Ne_i^{×} in In1 N4 Sc2 Y1 [Pmm2, no. 25] ((001) biaxial strain ε = +2% (indexed on the ordered crystal's axes), 32 atoms per cell) was studied in PBE0, where its calculated maximum gap around the Fermi energy equals 2.677 eV and its calculated energy of the lowest unoccupied state relative to the highest occupied state equals 2.677 eV.
In the lab, MgSiN2 (Pna21) shows a band gap of 5.6 eV (wurtzite-type superstructure, orthorhombic, powder, X-ray absorption and emission spectroscopy). Within DFT (PBE), β-NaFeO2-type MgSiN2 is found to have a calculated Eg of 3.99 eV.
Experiment gives ZrO2 (P42/nmc) a band gap of 5.8 eV (tetragonal). Within HSE03, tetragonal ZrO2 is found to have a calculated maximum gap around the Fermi energy of 5.472 eV and a calculated energy of the lowest unoccupied state relative to the highest occupied state of 5.472 eV.
Within DFT (PBEsol), SnSeS [Imma] is found to have a mean interatomic distance between selenium and its 3 nearest neighbouring atoms of 2.702 Å.
The (110) surface of Mn2IrGe [F-43m] (4.1 Å film) was studied in DFT (r2SCAN), where its calculated Eg equals 0.00 eV.
S_N in Ga2 N1 P1 [P3m1, no. 156] (1 of 9 replaced) was studied in DFT (PBE), where its ΔE_sub equals -1.23 eV.
Within HSE06@PBE, the (0001) surface of beta-Ge3N4 [P6_3/m, no. 176] (film thickness 4.7 Å) is found to have a calculated Eg^dir of 1.283 eV.
A neutral Ni vacancy (next to 4 Ni and 8 Pd) in Pd2Ni3 [I4/mmm] (25-atom cell) was studied in DFT (PBE), where its D(E) averaged from about 0.4 eV below to about 0.4 eV above EF equals 1.491 states/eV per atom, its spin polarization near the Fermi level equals -61.44 %, its total spin moment ms of the cell equals 12.77 μ_B and its maximum spin magnetic moment on a single atom equals 0.795 μ_B.
Al2 As1 P1 [Pmn2_1, no. 31] was studied in SCAN (remark: doubtful), where its average electron effective mass equals 0.32 m_0.
Mn1 Ni3 O8 Ti2 [R-3m, no. 166] was studied in DFT (PBEsol), where its density equals 5.224 g/cc, its mean nearest-neighbor separation equals 1.906 Å, its unit cell dimension a equals 5.927 Å, its unit-cell edge length c equals 14.25 Å, its mean interatomic distance between nickel and its 6 nearest neighbouring atoms equals 2.050 Å and its mean interatomic distance between manganese and its 6 nearest neighbouring atoms equals 2.082 Å.
Within DFT (PBEsol), a neutral Fe vacancy (site 1 of 2) in PbFe2TiO6 [R3] (40-atom cell) is found to have a total spin moment ms of the cell of 8.002 μ_B and a maximum spin magnetic moment on a single atom of 3.654 μ_B.
Within DFT (PBE), Hg2MnReO6 [Fm-3m] (remark: not the ground state; doubtful: the cell and its end members may not have kept one structure) is found to have an enthalpy of mixing ΔH_mix from the Pm-3m end members HgReO3 and HgMnO3 of -70.32 meV/atom.
Within DFT (PBEsol), the (110) surface of InSb-I (film thickness 13.9 Å) is found to have a mean nearest-neighbor separation of 2.805 Å, a slab thickness between the outermost nuclei of 12.11 Å and a minimum distance between any two atoms of 2.791 Å.
V_Sn^{×} (3-fold site) in As3 Mg2 Sn2 [R3m, no. 160] (supercell size: 28 atoms) was studied in PW91, where its D(E) averaged from about 0.4 eV below to about 0.4 eV above EF equals 0.343 states/eV per atom.
The (100) surface of Hf1 O2 [Pca2_1, no. 29] (film thickness 10.4 Å) was studied in DFT (PBEsol) (remark: doubtful: a label or description may not fit the structure that was computed), where its specific surface energy equals 1.60 J/m^2.
KRb3NiHgO4 [Amm2] was studied in DFT (PBE), where its formation enthalpy equals -1.10 eV/atom.
Within DFT (PBE), Cd_Sc (next to 4 S and 2 Se) in a sheet of S3 Sc4 Se3 (1 of 8 replaced) is found to have a ΔE_sub of 4.23 eV.
HfZr3CN3 [Amm2] was studied in DFT (PBE), where its D(E) averaged from about 0.4 eV below to about 0.4 eV above EF equals 0.281 states/eV per atom and its enthalpy of mixing ΔH_mix from the Cmmm end members HfZr3N4 and HfZr3C4 equals -34.91 meV/atom.
Within DFT (PBEsol), V_Te^{×} in S1 Te1 Zn2 [R3m, no. 160] (supercell size: 28 atoms) is found to have a mean outward relaxation of the nearest neighbours around the defect of -0.392 Å and a maximum atomic displacement in the host lattice of 0.758 Å.
Within r2SCAN+rVV10, a freestanding sheet of Cl4 Mn1 Zn1 [C2/m, no. 12] (2L) is found to have a valence band maximum below the vacuum level of 6.93 eV.
In the lab, BaTiO3 (Pm-3m) shows a volume of 12.86 Å³/atom (diffraction). cubic BaTiO3 [Pm-3m] was studied in rigid-ion Morse (force field), where its V/N equals 12.8 Å3/atom.
The (110) surface of Ge4 Nb1 Ti1 [F222, no. 22] (film thickness 8.6 Å) was studied in DFT (PBEsol), where its D(E) averaged from about 0.2 eV below to about 0.2 eV above EF equals 0.694 states/eV per atom.
Within DFT (PBE), V_In^{×} in Al1 Ga1 In2 O6 [P-6m2, no. 187] (30-atom supercell, elemental reference states) is found to have a formation energy E_f of 8.34 eV.
Within mBJ, Ge_Bi in Al2 Bi1 O6 Sc1 [R3, no. 146] (1 of 4 replaced) is found to have a total spin moment ms of the cell of 1 μ_B and a maximum spin magnetic moment on a single atom of 0.437 μ_B.